First-principles data

SiSn [No. 156], (11-20) face, hydrogen-terminated film, 8.5 Å thick | DFT-PBEsol | calculated band gap 1.15 eV
HfGeO4 [I41/a], Nb substituting for Ge, 1 in 4 | r2SCAN+rVV10 | net spin magnetisation per cell 1 μB | maximum spin magnetic moment on a single atom 0.414 μB
In3Al2P4As [Cm], Pb substituting for In (site 2 of 3), 1 in 9 | DFT-PBEsol | ΔE_sub 1.53 eV
Mg3CaH8 [No. 71] | HSEsol | calculated maximum bandgap in the neighbourhood of the Fermi energy 3.669 eV | calculated ε(lowest unoccupied) − ε(highest occupied) 3.669 eV
Sc3AlN4 [R-3m], (11-20) surface, 7.7 Å film | DFT-HSE06 | E_vac − E_CBM 2.58 eV
ZrHfGeSiO8 [No. 82] | MACE-MPA-0 (machine-learned potential) | formation enthalpy -2.98 eV/atom
Mg2SSe [R3m], Cl substituting for Se (site 1 of 2), 1 in 8 | DFT-PBEsol | calculated maximum bandgap in the neighbourhood of the Fermi energy 2.288 eV | calculated ε(lowest unoccupied) − ε(highest occupied) 0.000 eV
AgYTe2 [No. 113], (100) face, 17.3 Å slab | DFT-PBE | E_vac − E_CBM 4.55 eV
nickel monoaluminide (NiAl), slab cut parallel to the (110) plane, ~14 Å thick, outermost Al replaced by Ti | DFT (LDA) | density of electronic states g(E) within roughly 0.2 eV on either side of the Fermi level 0.528 states/eV per atom
cobalt monoaluminide (CoAl) [No. 198], substitutional Si impurity at the Al site (Si_{Al}), 12.5% Si doping | DFT-PBEsol | cell length a 4.524 Å | avg. dopant–NN distance (13 neighbors) 2.576 Å | relative change in mean atomic volume -1.346 %
TiZrBa2O6 [No. 123] | rigid-ion Morse (force field) | mixing energy relative to BaTiO3 and BaZrO3 in the Pm-3m structure -2.592 meV atom⁻¹
CuNiSe2S2 [No. 10], (110) face, 5.8 Å slab | DFT-PBEsol | nearest-neighbor distance averaged over all atoms 2.262 Å | slab thickness between the outermost nuclei 4.201 Å | shortest nearest-neighbor distance 2.130 Å
PtTe2 [P-3m1], (10-10) surface, 10.5 Å film | DFT-PBE | E_vac − E_F 4.86 eV; vs experiment: PtTe2 (1T, P-3m1): work function = 4.65 eV (single crystal, (001) face, ultraviolet photoelectron spectroscopy)
Mg3CdSeTe3 [No. 25], substitutional In impurity at the Mg site (In_{Mg}) (next to 1 Se and 3 Te), 1/12 substitution | r2SCAN0 (remark: doubtful: the step to a band edge, which was taken from another method's bands, may not hold here) | calculated ε(lowest unoccupied) − ε(highest occupied) 0.787 eV
Sb2Se2Te, free-standing 2D crystal | DFT-HSE06 | E_vac − E_CBM 4.77 eV
HfZrCN [R3m] | DFT-r2SCAN | density of electronic states g(E) within roughly 0.4 eV on either side of the Fermi level 0.227 states/eV per atom
ε-InAu3, (100) face, 4.7 Å slab | DFT-PBE (remark: doubtful: it includes the strain energy of another functional's geometry) | surface energy γ 0.49 J m-2
1T-titanium(IV) selenide, free-standing 2D crystal, 1-layer | DFT-r2SCAN (remark: doubtful: it includes the strain energy of another functional's geometry) | formation enthalpy -1.27 eV/atom
Y3In3GaAlN8 [C222] | DFT-PBEsol | conduction-band effective mass 0.17 m_0
In5N2P3 [No. 160], (11-20) face, 7.8 Å slab | DFT-PBEsol | surface energy γ 0.54 J m-2
HfSeTe [P3m1] | DFT (LDA) | density of electronic states g(E) within roughly 0.2 eV on either side of the Fermi level 0.242 states/eV per atom | mean carrier speed at the Fermi energy 4.299 10⁵ m/s
InBAsP [No. 31], (100) face, 5.5 Å slab | HSE06@PBE | E_vac − E_CBM 4.58 eV
Ba2CaPbTi4O12 [I4/mmm] | r2SCAN+rVV10 (remark: doubtful: it includes the strain energy of another functional's geometry) | mixing energy relative to BaCaTi2O6 and BaPbTi2O6 in the P4/mmm structure 1.807 meV atom⁻¹
Au3Cd [Pm-3m], (111) surface, 7.3 Å film | WC (remark: doubtful: it includes the strain energy of another functional's geometry) | surface energy γ 0.93 J m-2
CsCl-type AuMg, (110) face, 4.6 Å slab | DFT (LDA) | density of electronic states g(E) within roughly 0.2 eV on either side of the Fermi level 0.438 states/eV per atom
Ge4Si3C [No. 160], substitutional Ga impurity at the Si site (Ga_{Si}) (site 1 of 3), 1/12 substitution | DFT-PBEsol | density of electronic states g(E) within roughly 0.4 eV on either side of the Fermi level 0.122 states/eV per atom
MgCaF4 [No. 65], substitutional Ag impurity at the Mg site (Ag_{Mg}), 1/4 substitution | PET-OMat-S (machine-learned potential) | ΔE_sub 7.02 eV
GaInO3 [R3c], Pb substituting for In, 12.5% Pb | DFT-PBEsol | maximum spin magnetic moment on a single atom 0.192 μB
Hf2SiAs3 [No. 115], substitutional Zr impurity at the Hf site (Zr_{Hf}), 25% Zr doping | DFT (LDA) | density of electronic states g(E) within roughly 0.4 eV on either side of the Fermi level 0.302 states/eV per atom
GaAl2InO6 [No. 146] | PBE+D3(BJ) | conduction-band effective mass 0.30 m_0
PdSeO3 [P21/m], sheet, 2 layers | rev-vdW-DF2 | E_vac − E_CBM 4.34 eV
ZnMgO2 [No. 6] | DFT-PBEsol | average volume per atom 11.8 Å³/atom